{"compound": "tetragonal RbKMgGeO4", "space_group": "No. 82", "method": "r2SCAN+D3(BJ)-ATM", "mean high-frequency relative permittivity": 2.703, "polarization-averaged long-wavelength refractive index": 1.644, "ne − no": -0.014}
{"compound": "Ca3CdO4", "space_group": "Cmmm", "method": "PBEsol", "mean high-frequency relative permittivity": 4.297, "polarization-averaged long-wavelength refractive index": 2.073}
{"compound": "monoclinic Sr4SbBr5", "space_group": "No. 12", "method": "PBEsol", "mean high-frequency relative permittivity": 4.075, "polarization-averaged long-wavelength refractive index": 2.019}
{"compound": "tetragonal BaInGaTe4", "space_group": "No. 111", "method": "r2SCAN", "remark": "doubtful", "mean high-frequency relative permittivity": 7.226, "polarization-averaged long-wavelength refractive index": 2.688}
{"compound": "hexagonal cesium chloride (CsCl)", "space_group": "No. 194", "method": "r2SCAN+D4", "mean high-frequency relative permittivity": 2.351, "polarization-averaged long-wavelength refractive index": 1.533, "ne − no": 0.025, "observed": "CsCl (Pm-3m): electronic permittivity = 2.67 (low temperature), refractive index = 1.64 (at 589.3 nm)"}
{"compound": "cubic KLi3O2", "space_group": "No. 224", "method": "PBEsol", "mean high-frequency relative permittivity": 3.329, "polarization-averaged long-wavelength refractive index": 1.824, "ne − no": 0.000}
{"compound": "tetragonal Zn2GeSiAs4", "space_group": "No. 82", "method": "PBEsol", "remark": "doubtful", "mean high-frequency relative permittivity": 14.75, "κl,avg (300 K) [W/(m·K)]": 16.88, "lattice contribution to the thermal conductivity normal to the c axis at 300 K [W/(m·K)]": 17.14, "c-axis lattice thermal conductivity at 300 K [W/(m·K)]": 16.36, "average lattice thermal conductivity of the isotopically pure crystal at 300 K [W/(m·K)]": 17.40, "polarization-averaged long-wavelength refractive index": 3.841}
{"compound": "monoclinic Ba2ZnO2Br2", "space_group": "No. 12", "method": "PBEsol", "mean high-frequency relative permittivity": 3.919, "polarization-averaged long-wavelength refractive index": 1.980}
{"compound": "InAlP2", "space_group": "R3m", "system": "+3% biaxial strain in the (11-20) plane, other dimensions held", "method": "r2SCAN+D4", "mean high-frequency relative permittivity": 8.637, "polarization-averaged long-wavelength refractive index": 2.939, "observed": "InAlP2 (alloy, F-43m): refractive index = 2.9251 (film, at 1735.21 nm, spectroscopic ellipsometry at 1.735 µm)"}
{"compound": "tetragonal sodium gallate (NaGaO2)", "space_group": "No. 122", "method": "AK13", "mean high-frequency relative permittivity": 2.626, "polarization-averaged long-wavelength refractive index": 1.620, "ne − no": 0.005}
{"compound": "MgS", "space_group": "F-43m", "method": "PBEsol", "mean high-frequency relative permittivity": 4.117, "polarization-averaged long-wavelength refractive index": 2.029, "ne − no": 0.000, "observed": "MgS (Fm-3m): refractive index = 2.271 (at 589 nm, 298 K); MgS (rock-salt, Fm-3m): electronic permittivity = 5.11"}
{"compound": "RbAuC2", "space_group": "P42/mmc", "method": "PBEsol", "mean high-frequency relative permittivity": 4.076, "polarization-averaged long-wavelength refractive index": 2.019, "ne − no": -0.450}
{"compound": "triclinic Ir4BiSb3P4", "space_group": "No. 1", "method": "PBEsol", "remark": "doubtful", "mean high-frequency relative permittivity": 21.46, "polarization-averaged long-wavelength refractive index": 4.633}
{"compound": "CsZnSbBr5Cl", "space_group": "P1", "method": "PBEsol", "mean high-frequency relative permittivity": 3.667, "polarization-averaged long-wavelength refractive index": 1.915}
{"compound": "In3Al2P3As2", "space_group": "R3m", "method": "PBEsol", "remark": "doubtful", "mean high-frequency relative permittivity": 10.86, "κl,avg (300 K) [W/(m·K)]": 16.96, "lattice contribution to the thermal conductivity normal to the c axis at 300 K [W/(m·K)]": 20.62, "c-axis lattice thermal conductivity at 300 K [W/(m·K)]": 9.655, "average lattice thermal conductivity of the isotopically pure crystal at 300 K [W/(m·K)]": 17.00, "polarization-averaged long-wavelength refractive index": 3.295}
{"compound": "orthorhombic BaSrHf2O6", "space_group": "No. 44", "method": "PBEsol", "mean high-frequency relative permittivity": 4.625, "polarization-averaged long-wavelength refractive index": 2.151}